DFT results

When Cd2SnO4 (Pbam) is measured, a = 5.546, b = 9.888, c = 3.193 Å (diffraction, on the paper's own axes). PBEsol predicts that Sr2PbO4-type cadmium stannate has a length of lattice vector a of 5.589 Å, a length of lattice vector b of 9.953 Å, a c lattice constant of 3.207 Å, a density of 7.587 g cm⁻³, an average nearest-neighbor distance of 2.136 Å and a mean separation ⟨d⟩ between tin and its 6 closest neighbors of 2.097 Å.
PBE gives ordered MgSn0.25Si0.75N2 [R3m] (remark: doubtful) an average high-frequency dielectric constant of 5.414 and an isotropically averaged refractive index n(λ → ∞) of 2.327.
PBEsol predicts that N incorporated on the O sublattice (next to 2 Zr) in ordered PbZr0.5Ti0.5O3 [Amm2] (N doping level: 8.33%) has a total spin magnetic moment of the cell of 0.969 μB and a largest atomic spin magnetic moment of 0.533 μB.
HSE06@PBE predicts that the (100) alpha-PbO2-type germanium dioxide surface (slab thickness = 8.7 Å) has an IP of 9.76 eV.
In experiments on AlAs (F-43m), the ionisation energy is 6 eV. PBE+D3(BJ) predicts that the (10-10) WZ aluminum arsenide surface (slab thickness = 10.5 Å) has an IP of 5.34 eV.
PBEsol predicts that TaNb2C3 [Immm] has a density of electronic states g(E) within roughly 0.2 eV on either side of the Fermi level of 0.333 states/eV per atom.
LDA predicts that the (010) surface of ZrTiSi2 [Pmc21] (5.2 Å film) has a work function of 4.15 eV.
PBE gives the (10-10) alpha-tantalum hemicarbide surface (slab thickness = 5.4 Å) a density of electronic states g(E) within roughly 0.2 eV on either side of the Fermi level of 0.956 states/eV per atom.
In experiments on the (111) surface of BaF2 (Fm-3m), the surface energy is 0.28 J/m² ((111) face, extrapolated to 0 K, cleavage or contact angle). PBE gives the (111) cubic barium fluoride surface (slab thickness = 10.8 Å) a surface energy σ of 0.28 J/m2.
PBEsol predicts that the (110) fcc titanium surface (slab thickness = 12.9 Å) has an average nearest-neighbor distance of 2.785 Å, a film thickness (nucleus to nucleus) of 11.22 Å and a shortest interatomic distance of 2.733 Å.
LDA gives the neutral H interstitial in TaMoSe4 [P-6m2] (cell size N_atoms = 24) a density of electronic states g(E) within roughly 0.4 eV on either side of the Fermi level of 0.271 states/eV per atom.
BLYP predicts that a neutral Si vacancy (site 2 of 2) in ordered Sr0.75Ca0.25Si2 [R32] (relative to the pure elements, supercell of 24 atoms) (remark: doubtful: it includes the strain energy of another functional's geometry) has a defect formation energy of 0.46 eV.
PET-OMat-S (machine-learned potential) gives the (100) NiCu6 surface [C2/m] (slab thickness = 8.4 Å) a surface energy σ of 1.66 J/m2.
rev-vdW-DF2 gives NbMoSSe3 [P3m1] (remark: doubtful: it includes the strain energy of another functional's geometry) a formation energy of -0.82 eV per atom.
LDA gives a 2D sheet of HfSeTe [P3m1] (N = 2 layers) a density of electronic states g(E) within roughly 0.2 eV on either side of the Fermi level of 0.230 states/eV per atom.
r2SCAN predicts that Cd incorporated on the In sublattice (site 1 of 2) in InAl2N3 [P3m1] (1/8 substitution) has a length of lattice vector a of 3.227 Å, a c lattice constant of 16.02 Å, an average of the 4 shortest interatomic distances from the doping site of 2.175 Å and a relative variation of the volume per atom of -0.082 %.